Task: estimate the r2SCAN result for Ge4Ta3Y2 in P2_1/c.
Answer: density 10.03 g cm⁻³, energy above the convex hull of competing phases -44 meV per atom, cohesion energy 6.00 eV per atom and DOS(E_F) 0.43 per eV per atom

Q: What does r2SCAN give for the AlCW2 (10-12) surface in P6_3/mmc?
A: The surface energy per unit area is 2.10 J m⁻².

Task: estimate the HSE06+D3 result for Cd2Zn2Te3Se in C2.
Answer: net magnetization 0.00 μB per atom

Q: What does r2SCAN give for perovskite GeO3Sr?
A: The volume per atom is 11.0 A^3/atom.
Experiment gives GeO3Sr (C2/c) a volume of 15.91 Å³/atom (293 K, diffraction).

Task: estimate the r2SCAN result for the (0001) surface of Sc5Sn3 in P63/mcm.
Answer: surface energy per unit area 1.16 J m⁻²

Q: What does r2SCAN+rVV10 give for chalcopyrite MgSnAs2 in I-42d?
A: The density is 4.45 g cm⁻³, the energy above the convex hull of competing phases is -23 meV per atom and the cohesion energy is 3.24 eV per atom.

Q: What does derived from a search for surface states (r2SCAN) give for Ga2GeS in I-42d?
A: The fraction of the bulk semilocal band gap retained at the surface is 96 %.

Task: estimate the a fit to the RPA's screening (on r2SCAN's bands) result for Ca6O8Sn in Fm-3m.
Answer: screening parameter 1.40 Å⁻¹

Q: What does r2SCAN+rVV10 give for the Cu2GaTe3 (112) surface in Imm2?
A: The surface energy per unit area is 0.55 J m⁻².

Q: What does r2SCAN give for CuScSe3Sr in Cmcm?
A: The formation enthalpy is -1.69 eV per atom.

Q: What does HSE06+D3 give for AuBr3Tl in Cmc2_1?
A: The formation enthalpy is -0.43 eV per atom.

Task: estimate the r2SCAN+rVV10 result for Bi3Sn3Zr10 in P-62m.
Answer: volume per atom 23.0 A^3/atom

Task: estimate the r2SCAN result for the (111) surface of CuBe2InS4 in I-42m (remark: may be polar).
Answer: surface energy per unit area 0.73 J m⁻²

Task: estimate the r2SCAN+U result for Al2O9V4 in C2/c (remark: the magnetic order is undecided).
Answer: net magnetization 0.00 μB per atom

Task: estimate the r2SCAN result for the Ga5Pb (021) surface in Cmmm (remark: perhaps lowered by a distortion).
Answer: surface energy per unit area 0.18 J m⁻²

Q: What does r2SCAN give for BiLa3O6 in Cmcm?
A: The G-modulus is 37 GPa and the Young's modulus of elasticity is 96 GPa.

Q: What does r2SCAN+rVV10 give for Pb8Sn7RuTe16 in Cm?
A: The volume per atom is 32.5 A^3/atom.

Q: What does the study of a defect (r2SCAN, against HSE06's band edges) give for the point defect Co_Ge in Ge?
A: The defect formation energy at mid-gap under the most favorable growth conditions is 1.47 eV.

Q: What does r2SCAN give for AuC16O48Ti7 in P-1?
A: The density is 3.03 g cm⁻³, the energy above the convex hull of competing phases is 69 meV per atom and the cohesion energy is 5.91 eV per atom.

Q: What does QSGW with the vertex give for O3Rb2Sn2 in R-3m?
A: The quasiparticle band gap from QSGW including vertex corrections is 3.00 eV and the lowest direct QP bandgap (QSGW incl. vertex correction) is 3.00 eV.

Task: estimate the r2SCAN result for NiP2Tb in I-4m2.
Answer: volume per atom 16.6 A^3/atom

Q: What does r2SCAN, against HSE06's band edges give for the point defect C_i in AlCuSe4Zn2 in I-42m?
A: The donor ionization energy is 1.30 eV, the acceptor ionisation energy (E_A − E_V) is 1.62 eV and the depth of the defect's deepest level from the nearer band edge is 0.94 eV.

Q: What does r2SCANh give for Ag8Cd15Ga8SnS32 in P1?
A: The calculated band gap is 1.65 eV.

Q: What does r2SCAN give for the BNb5Si3 (10-10) surface in P6_3/mcm?
A: The surface energy per unit area is 2.33 J m⁻².